1. ZrPt6Si6 (#191), at 10 gigapascals: DFT-PBEsol lattice constant a 5.355 Å, lattice constant c 7.672 Å, density 12.46 g/cm³, mean distance to the nearest neighbour 2.461 Å, mean distance from the Zr site to its 2 nearest neighbours 2.649 Å
2. TiC (#156): GW (G₀W₀@PBE) calculated smallest direct gap 0.753 eV
3. thortveitite-type In2Ge2O7 (#12), uniaxial strain ε = +1% along [010]: rev-vdW-DF2 hole mass (harmonic mean over directions) 1.322 m_e
4. hexagonal CrSi2, at 4.5 gigapascals: DFT (r2SCAN) (remark: without LO-TO splitting) highest zone-center phonon 506 cm⁻¹; vs experimental value: CrSi2 (P6222): highest zone-centre phonon = 456 cm⁻¹ (the highest Raman-active mode, at 295 K, by Raman spectroscopy, on a single crystal)
5. ordered NaLiTe0.5Se0.5 (#160): GW (G₀W₀@PBE) calculated smallest direct gap 3.616 eV
6. NbMo3Se8 (#25), (001) plane strained biaxially by -1.5%: GFN1-xTB (tight binding) (remark: doubtful: it relaxed to a cell whose proportions differ from the given one's by over 8%) volume 19 Å³ per atom
7. Zn4S2SeTe (Pmm2): DFT-PBEsol shear modulus (Hill average) 29.40 GPa, Young's modulus (Hill average) 76.89 GPa, Poisson's ratio (Hill average) 0.308, longitudinal speed of sound in a polycrystal 4.595 km/s, transverse speed of sound in a polycrystal 2.422 km/s
8. HfNb2WN2 (#99): DFT-PBE density of states within about 0.2 eV of the Fermi level 0.739 states/eV per atom
9. Sr3HfMn2O9 (#123): DFT (r2SCAN) (remark: not the ground state) formation energy -2.9 eV per atom
10. Sr2TiNbO6 (#123): MACE-MPA-0 (machine-learned potential) (remark: without LO-TO splitting) highest zone-center phonon 643 cm⁻¹
11. ordered InAl0.5Ga0.5Se3 (#8): MACE-MPA-0+D3(BJ) (machine-learned potential) volume 24 Å³ per atom
12. Ru2NiCu (#8): PET-OMat-S (machine-learned potential) shear modulus (Hill average) 75.99 GPa, Young's modulus (Hill average) 204.8 GPa, Poisson's ratio (Hill average) 0.347, longitudinal speed of sound in a polycrystal 5.525 km/s, transverse speed of sound in a polycrystal 2.673 km/s, elastic Debye temperature 383.8 K
13. ordered In0.25Ga0.75Se (#156): SevenNet-l3i5+D3(BJ) (machine-learned potential) volume 26 Å³ per atom
14. ZrTeSe (#156): DFT (r2SCAN) density of states within about 0.2 eV of the Fermi level 0.187 states/eV per atom, mean Fermi velocity 4.060 10⁵ m/s
15. MoSiC2 (#115): DFT (r2SCAN) density of states within about 0.2 eV of the Fermi level 0.684 states/eV per atom, mean Fermi velocity 3.823 10⁵ m/s
16. rock-salt KBr (Fm-3m): BLYP mean electronic relative permittivity 2.427, long-wavelength refractive index (mean over directions) 1.558, birefringence (extraordinary less ordinary index) 0.000; vs experimental value: electronic permittivity = 2.33 (NaCl type), refractive index = 1.52 (mid-IR optics)